DFT results

tin monoxide (Pmn2<sub>1</sub>, no. 31) by DFT-LDA (remark: without LO-TO splitting) => maximum zone-center phonon frequency (no LO-TO splitting) 480 cm-1
Hg2MgSeTe2 (Imm2) by PET-OMat-S (machine-learned potential) (remark: without LO-TO splitting) => maximum zone-center phonon frequency (no LO-TO splitting) 250 cm-1
rock-salt TiN (Fm-3m), at 6 GPa by GGA-PBEsol (remark: without LO-TO splitting) => maximum zone-center phonon frequency (no LO-TO splitting) 559 cm-1
PbCdSe<sub>2</sub> (P3m1, no. 156) by DFT-LDA (remark: without LO-TO splitting) => maximum zone-center phonon frequency (no LO-TO splitting) 188 cm-1
Na<sub>2</sub>LiScF<sub>6</sub> (Fm-3m, no. 225) by PET-MAD-S 1.6 (machine-learned potential) (remark: without LO-TO splitting) => maximum zone-center phonon frequency (no LO-TO splitting) 579 cm-1
In4TeSeS2 (No. 156) by PBE+D3(BJ) (remark: without LO-TO splitting) => maximum zone-center phonon frequency (no LO-TO splitting) 260 cm-1
germanium nitride (P31c, no. 159), (0001) in-plane biaxial strain of -2.4%, no out-of-plane cell relaxation by r²SCAN (remark: without LO-TO splitting) => maximum zone-center phonon frequency (no LO-TO splitting) 946 cm-1; vs lab value: unstrained Ge3N4 (Fd-3m): highest zone-centre phonon 856 cm⁻¹ (powder, Raman spectroscopy)
PbAl<sub>2</sub>HfO<sub>6</sub> (R32, no. 155) by MACE-MPA-0 (machine-learned potential) (remark: without LO-TO splitting) => maximum zone-center phonon frequency (no LO-TO splitting) 750 cm-1
zinc-blende indium arsenide by DFT-LDA (remark: without LO-TO splitting) => maximum zone-center phonon frequency (no LO-TO splitting) 215 cm-1; vs lab value: highest zone-centre phonon 217.4 cm⁻¹ (zincblende, 300 K, polarized micro-Raman)
palladium silicide (Fm-3m, no. 225) by GGA-PBE (remark: without LO-TO splitting) => maximum zone-center phonon frequency (no LO-TO splitting) 306 cm-1
Al2SeS (P-6m2), on the lattice of Ga2SeS by PBE+D3(BJ) (remark: without LO-TO splitting) => maximum zone-center phonon frequency (no LO-TO splitting) 477 cm-1
CsCl-type AlCo by MACE-MPA-0 (machine-learned potential) (remark: without LO-TO splitting) => maximum zone-center phonon frequency (no LO-TO splitting) 289 cm-1
Tl<sub>2</sub>Ga<sub>2</sub>Se<sub>3</sub>Te (P3m1, no. 156) by PBE+D3(BJ) (remark: without LO-TO splitting) => maximum zone-center phonon frequency (no LO-TO splitting) 237 cm-1
ordered InP<sub>0.75</sub>As<sub>0.25</sub> (Amm2, no. 38) by GFN1-xTB (tight binding) (remark: without LO-TO splitting) => maximum zone-center phonon frequency (no LO-TO splitting) 331 cm-1
PtOS (P3m1, no. 156) by vdW-DF (remark: without LO-TO splitting) => maximum zone-center phonon frequency (no LO-TO splitting) 424 cm-1
In<sub>2</sub>GaAs<sub>3</sub> (I-4m2, no. 119), (001) plane strained biaxially by -0.8% by GGA-PBE (remark: without LO-TO splitting) => maximum zone-center phonon frequency (no LO-TO splitting) 238 cm-1